First-principles data

Task: estimate the PET-OMat-S (machine-learned potential) result for Hf2MoN4Nb (P3m1, No. 156) (remark: without LO-TO splitting).
Answer: top zone-centre optical mode 482 cm⁻¹

Task: estimate the MACE-MPA-0 (machine-learned potential) result for BiCo3InS2 (R-3m, No. 166).
Answer: G_VRH 52.14 GPa, isotropic Young's modulus in the Voigt–Reuss–Hill (VRH) scheme 130.2 GPa, elastic constant C11 139.8 GPa, elastic constant C12 42.68 GPa, elastic constant C13 58.11 GPa and elastic constant C33 195.1 GPa

Q: What does PBE give for CdSb2Zn2 (P-3m1, No. 164)?
A: The ρλ along the c-axis is 27.01 10⁻¹⁶ Ω m².

Q: What does PBEsol give for BaNbS3 (P6_3/mmc, No. 194)?
A: The mean density of states in a window of roughly ±0.2 eV centred on EF is 0.332 states/eV per atom, the G_VRH is 15.39 GPa, the isotropic Young's modulus in the Voigt–Reuss–Hill (VRH) scheme is 42.30 GPa, the elastic constant C11 is 89.21 GPa, the elastic constant C12 is 38.21 GPa and the elastic constant C13 is 25.14 GPa.

Task: estimate the PET-OMat-S (machine-learned potential) result for Pb2STe2Zn (P3m1, No. 156).
Answer: formation enthalpy -0.32 eV/atom

Q: What does PBEsol give for C6Si5Zr (P31m, No. 157)?
A: The formation enthalpy is -0.15 eV/atom.

Q: What does PBEsol give for IrNiGeSi (Pm)?
A: The volume is 13.8 Å³/atom.

Task: estimate the PBE result for Nb3Sc (P2/m, No. 10).
Answer: mean density of states in a window of roughly ±0.2 eV centred on EF 1.322 states/eV per atom

Task: estimate the PBE result for Al2Ir (P4/mmm, No. 123) (+3% biaxial strain in the (001) plane).
Answer: mean density of states in a window of roughly ±0.2 eV centred on EF 0.355 states/eV per atom, mean magnitude of the group velocity on the Fermi surface 7.712 10⁵ m/s, strain energy Es 25.66 meV atom⁻¹ and mean in-plane stress (negative in compression) 7.698 GPa

Task: estimate the PBEsol result for Bi2ClLaO4 (P4/mmm, No. 123) (+1.5% shear strain between [110] and [001]).
Answer: mean nearest-neighbour (NN) spacing 2.403 Å, d_min(La–first shell) 2.473 Å and longest La–neighbour distance in the first coordination sphere 2.478 Å

Q: What does r2SCAN give for HfN5Ti4 (I4/m, No. 87) (on the lattice of HfZr4N5)?
A: The mean density of states in a window of roughly ±0.2 eV centred on EF is 0.561 states/eV per atom.

Q: What does revTPSS give for InN2Sc (Cm, No. 8) (remark: doubtful: it includes the strain energy of another functional's geometry)?
A: The formation enthalpy is -0.75 eV/atom.

Q: What does r2SCAN give for BeHg3Se6Zn2 (Cm, No. 8) (on the lattice of BeHg3Zn2S6)?
A: The mean nearest-neighbour (NN) spacing is 2.341 Å and the mean first-shell distance at the Se site is 2.433 Å.

Q: What does PBE+rVV10L give for HfMo2N3 (P-3m1, No. 164)?
A: The mean density of states in a window of roughly ±0.2 eV centred on EF is 0.497 states/eV per atom.

Task: estimate the PBEsol result for AsBiCdSn (R3m, No. 160) (remark: doubtful: it includes the strain energy of another functional's geometry).
Answer: formation enthalpy 0.02 eV/atom

Q: What does PBEsol give for Cd2Zr (Fd-3m, No. 227) (remark: without LO-TO splitting)?
A: The top zone-centre optical mode is 252 cm⁻¹.

Task: estimate the r2SCAN result for o-zirconium ruthenium phosphide (-0.5% uniaxial strain along [001]).
Answer: volume 15.2 Å³/atom

Task: estimate the PBE result for Li2Ag4ZnPb (R-3m) (-3.6% biaxial strain in the (0001) plane).
Answer: strain perpendicular to the (0001) plane 4.452 %

Task: estimate the GW (G0W0@PBE) result for GaInN2 (P3m1, No. 156).
Answer: calculated lowest direct band-gap energy E_dir 0.758 eV
In the lab, In0.5Ga0.5N (alloy, wurtzite, P63mc) shows a band gap of 1.75 eV (film, 295 K, optical absorption).

Task: estimate the rev-vdW-DF2 result for nickel hexathiohypodiphosphate (C2/m, No. 12).
Answer: unit-cell edge length a 5.784 Å, b 10.02 Å, lattice parameter c 6.528 Å, D_calc 3.410 g/cm^3, mean nearest-neighbour (NN) spacing 2.124 Å and conventional unit-cell parameter β 107.0 deg
Experimentally, it has a = 5.808, b = 10.095, c = 6.63 Å (powder X-ray diffraction, on the paper's own axes).

Q: What does PBEsol give for CuPt4Ta2Ti3 (P4mm, No. 99)?
A: The mean density of states in a window of roughly ±0.2 eV centred on EF is 0.944 states/eV per atom.

Task: estimate the PBEsol result for Ta3CN2 (Amm2) (+1% biaxial strain in the (010) plane) (remark: doubtful: the average over energy may be far from the value at the Fermi level itself, and can even change the other way).
Answer: mean density of states in a window of roughly ±0.2 eV centred on EF 0.219 states/eV per atom

Q: What does LDA+U give for barium manganese trioxide (P6_3mc, No. 186)?
A: The maximum spin magnetic moment on a single atom is 2.972 μB.
When BaMnO3 (hexagonal, P63/mmc) is measured, the ordered moment is 3 μB (for Mn, 1.8 K).

Q: What does PBE+U give for InCu7O4 (C2/m) (+2.25% biaxial strain in the (001) plane, other dimensions held)?
A: The calculated lowest direct band-gap energy E_dir is 0.939 eV.

Q: What does PET-OMat-S (machine-learned potential) give for W4S5Se3 (Pm) (Pm order with 55% unlike pairs) (remark: doubtful: it includes the strain energy of another functional's geometry)?
A: The total energy with respect to the Pm configuration with 35% unlike-atom pairs is -7.776 meV atom⁻¹.

Q: What does PBEsol give for F3La2Lu2N3 (Pm, No. 6) (+1% biaxial strain in the (001) plane)?
A: The directionally averaged hole effective mass (harmonic mean) is 1.173 m₀, the strain energy Es is 1.383 meV atom⁻¹ and the mean in-plane stress (negative in compression) is 1.631 GPa.

Q: What does PBEsol give for LaMnSi2 (Cmcm, No. 63) (-2% biaxial strain in the (010) plane)?
A: The calculated band gap is 0.00 eV.

Task: estimate the PBE+U result for Na4Li2VO5 (Cmcm).
Answer: formation enthalpy -1.94 eV/atom

Q: What does PBEsol give for N2TiW (P-6m2, No. 187) (at 4 GPa)?
A: The calculated band gap is 0.00 eV.

Q: What does MACE-MPA-0 (machine-learned potential) give for Fe3GaC (Pm-3m)?
A: The longitudinal sound velocity vl (polycrystalline) is 6.881 km/s, the transverse sound velocity vt of the polycrystalline aggregate is 3.709 km/s and the θD from elastic constants is 557.6 K.

Q: What does PBEsol give for ScAlB2N4 (P1) (P1 order with 67% unlike pairs) (remark: doubtful: the cells may differ in a second way, such as a distortion that only some of them made, so their differences needn't come from the stated change)?
A: The formation enthalpy is -1.32 eV/atom.

Task: estimate the PBEsol result for HfO6Pb2Zr (P4/mmm, No. 123) (at 4 GPa).
Answer: calculated lowest direct band-gap energy E_dir 2.359 eV